{"formula": "cubic CaZrO3", "sg": "Pm-3m", "xc": "GW (G0W0@PBE)", "calculated minimum direct band gap [eV]": 5.187}
{"formula": "zinc-blende SnSi", "case": "-3% biaxial strain parallel to (111)", "xc": "LDA", "calculated minimum direct band gap [eV]": 0.523}
{"formula": "sodium bismuth sulfide", "sg": "R-3m", "case": "+3% uniaxial strain parallel to [11-20]", "xc": "GGA-PBEsol", "calculated minimum direct band gap [eV]": 1.456, "experiment": "NaBiS2 (alloy, Fm-3m): band gap = 1.4 eV (nanostructure, optical absorption)"}
{"formula": "Ge₂SiN₄", "sg": "R3m", "case": "+4.5% biaxial strain parallel to (11-20)", "xc": "PBE0@PBE", "calculated minimum direct band gap [eV]": 3.198}
{"formula": "boron nitride", "sg": "P-6m2", "case": "+0.5% uniaxial strain parallel to [11-20]", "xc": "HSE06@PBE", "calculated minimum direct band gap [eV]": 5.814, "experiment": "BN (hexagonal layered, P63/mmc): smallest direct gap = 6.36 eV (film, 300 K, photocurrent excitation spectroscopy)"}
{"formula": "TiO2", "sg": "C2221", "xc": "HSEsol", "calculated minimum direct band gap [eV]": 4.822, "experiment": "TiO2 (anatase, I41/amd): smallest direct gap = 3.5 eV"}
{"formula": "AlIn₂As₃", "sg": "I-4m2", "case": "uniaxially strained by -3% along [110], zero transverse strain", "xc": "HSE06@PBE", "calculated minimum direct band gap [eV]": 1.033}
{"formula": "AlGaO₃", "sg": "R-3", "xc": "GGA-PBEsol", "calculated minimum direct band gap [eV]": 4.188, "experiment": "AlGaO3 (alloy, R-3c): band gap = 6.45 eV (film, XPS energy-loss onset)"}